Computed values

1. MgPbCdSnTe4 in P2/m: MACE-MPA-0 (machine-learned potential) volume 31.0 Å³ per atom
2. CaS2O6 in R3: SevenNet-0+D3(BJ) (machine-learned potential) volume 16.0 Å³ per atom
3. RbReCl6 in R-3, (10-10) in-plane biaxial strain of -1%: SevenNet-0 (machine-learned potential) volume 30.2 Å³ per atom
4. Ta2CuAl3 in R-3m: rVV10 volume 15.3 Å³ per atom
5. zinc blende BeTe, (110) in-plane biaxial strain of +2.4%: PBEsol volume 22.9 Å³ per atom
6. TiSi3C4 in P3m1, +0.8% [0001] uniaxial strain: PBEsol volume 11.0 Å³ per atom
7. PtNi2Si in I4/mcm: r²SCAN volume 12.0 Å³ per atom
8. AgHg2InSe4 in I-42m, (001) in-plane biaxial strain of -1%: rev-vdW-DF2 volume 29.6 Å³ per atom
9. VP2 in C2/m, -1.6% uniaxial strain along [001]: HSE06 volume 13.1 Å³ per atom
10. PbCd5Te3S3 in P1: r²SCAN volume 31.1 Å³ per atom
11. ordered Mg0.25Cd0.5Hg0.25Se in I-42m, (001) in-plane biaxial strain of +2.4%: HSE06 volume 28.8 Å³ per atom
12. CdSe in R3m, -3% [1-100] uniaxial strain: HSE06 volume 28.7 Å³ per atom [measured: unstrained CdSe (P63mc): volume 28.05 Å³/atom (diffraction)]
13. GaAl2B2P5 in Imm2: PBEsol volume 16.5 Å³ per atom
14. ordered Mg0.25Hg0.75Se0.25Te0.75 in R3m, (0001) in-plane biaxial strain of +1.6%: HISS volume 33.5 Å³ per atom
15. ordered In0.5Ga0.5N in P-4m2, at 10 GPa: PBEsol volume 12.6 Å³ per atom
16. HfSnSe4 in P-3m1, 2/2 SL: r²SCAN+D3(BJ) volume 25.8 Å³ per atom
17. ordered AuBr0.25Cl0.75 in Amm2: PBEsol volume 27.5 Å³ per atom
18. PbMg4SeTe4 in I4/mmm: HSE06 volume 26.8 Å³ per atom
19. Sr2Hf3O8 in C2/m, at 4.5 GPa: MACE-MPA-0 (machine-learned potential) volume 14.8 Å³ per atom
20. Mg2Zn2HfSnO8 in C2/m: r²SCAN volume 11.6 Å³ per atom
21. RuB2 in Pmmn, (100) in-plane biaxial strain of -0.5%: HSE06 volume 8.8 Å³ per atom [measured: unstrained RuB2 (Pmmn): volume 8.97 Å³/atom (diffraction)]
22. Cu2Al in Cmmm: r²SCAN volume 12.4 Å³ per atom
23. rock salt SrO: WC volume 16.9 Å³ per atom [measured: volume 17.01 Å³/atom (diffraction)]
24. A15 Nb3Ga: r²SCAN volume 17.2 Å³ per atom [measured: volume 17.21 Å³/atom (diffraction)]
25. Cs5AgCl4 in I4/mmm, -1.6% uniaxial strain along [001]: PBEsol volume 42.1 Å³ per atom
26. MoP2 in Fd-3m: mBEEF volume 46.1 Å³ per atom
27. GaAlIn3BAs6 in Cm: r²SCAN+D3(BJ) volume 23.4 Å³ per atom
28. ordered MgS0.5Te0.5 in R3m, (0001) in-plane biaxial strain of +1.5%: PET-MAD-S 1.6 (machine-learned potential) volume 28.3 Å³ per atom
29. ordered YFe2Si1.5Ge0.5 in Amm2, (001) in-plane biaxial strain of -1.2%: HSE06 volume 14.6 Å³ per atom
30. TiIrAl in P-62m: LDA volume 14.6 Å³ per atom
31. Mo2RuIr5Al4 in I4/mmm: PET-MAD-S 1.6 (machine-learned potential) volume 13.9 Å³ per atom
32. ordered Si0.5Ge0.5 in P3m1: GFN1-xTB (tight binding) volume 23.1 Å³ per atom